CaRh2Si2 (I4/mmm): calculated and measured properties

### Lattice constant a
| source | value | notes |
|---|---|---|
| r2SCAN | 4.073 Å | calculated |
| PBEsol | 4.052 Å | calculated |
| experiment | 4.069 Å | 293 K, powder XRD |
| experiment | 4.07 Å | powder X-ray diffraction |

### Lattice constant c
| source | value | notes |
|---|---|---|
| PBEsol | 9.958 Å | calculated |
| r2SCAN | 10 Å | calculated |
| experiment | 9.984 Å | 293 K, powder XRD |
| experiment | 9.984 Å | powder X-ray diffraction |